Simulation summary

| Compound | Symmetry | System | expt. | Functional | Remark | Result |
|---|---|---|---|---|---|---|
| rhombohedral AsAuBa₂ | R-3m, #166 | cell parameters taken from Ba₂AuP | - | r2SCAN | - | calculated direct gap Eg,dir 0.702 eV |
| orthorhombic Cu₂Ni | Cmcm, #63 | - | - | HSE06 | - | DOS near EF (about ±0.4 eV) 0.294 states/eV per atom; max. Γ phonon freq. (computed cell) 257.6 cm⁻¹ |
| monoclinic AlGaS₃ | Cc, #9 | uniaxially strained by +1% along [001] | - | r2SCAN | - | strain energy Es 0.576 meV/atom; uniaxial stress σ (positive in tension) 0.853 GPa |
| hexagonal C₂MoN₂Zr₃ | P-6m2, #187 | - | - | r2SCAN | - | calculated bandgap energy 0.00 eV |
| monoclinic Ag₄CaSr₅Zn₂ | C2/m, #12 | - | - | PBEsol | - | DOS near EF (about ±0.4 eV) 0.738 states/eV per atom |
| rhombohedral KRhSSe | R3m, #160 | - | - | PET-MAD-S 1.6 (machine-learned potential) | - | G_Hill 33.23 GPa; E_Hill 84.55 GPa; single-crystal elastic constant C11 118.5 GPa; single-crystal elastic constant C12 45.62 GPa; single-crystal elastic constant C13 34.77 GPa; single-crystal elastic constant C33 94.56 GPa |
| tetragonal Al₂Ga₃InN₆ | P-4m2, #115 | - | - | PET-OMAD-S (machine-learned potential) | - | lowest zone-center optical phonon frequency (negative if imaginary) 87.93 cm⁻¹; orientation-averaged phonon thermal conductivity at 300 K 62.33 W/(m·K); κL (⊥ c, 300 K) 75.55 W/(m·K); phonon thermal conductivity along the c-axis at 300 K 35.89 W/(m·K); mean phonon thermal conductivity κph at 300 K, excluding phonon-isotope scattering 65.31 W/(m·K) |
| D022 Al₃V | - | shear strain of +4.5% between the [100] and [001] directions | - | rVV10 | - | DOS near EF (about ±0.2 eV) 0.253 states/eV per atom; avg. Fermi velocity vF 1.975 10⁵ m/s; strain energy Es 9.876 meV/atom; tangential stress 4.785 GPa |
| rhombohedral Mg₃S₃Se₂Zn₂ | R3m, #160 | - | - | PBEsol | - | unit-cell parameter a 3.995 Å; c-axis length 48.87 Å; crystal density 3.375 g cm⁻³; average distance from each atom to its closest neighbor 2.395 Å; shortest Mg nearest-neighbour distance 2.436 Å; d_max from Mg to its first coordination shell 2.581 Å |
| LuScCu2O2Te2 | P4mm | on the lattice of LuScCu2O2Se2 | - | HSE06 | - | lowest zone-center optical phonon frequency (negative if imaginary) 75.44 cm⁻¹ |
| triclinic BiCuO₈W₂ | P1, #1 | - | band gap = 1.8 eV (powder, UV-visible absorption) | r2SCAN | doubtful: the k-points may have missed a band edge, or a crossing of bands | calculated bandgap energy 1.37 eV |
| monoclinic ordered Mg₀.₇₅Cd₀.₂₅O | C2/m, #12 | - | - | r2SCAN | - | heat of formation -2.52 eV atom⁻¹ |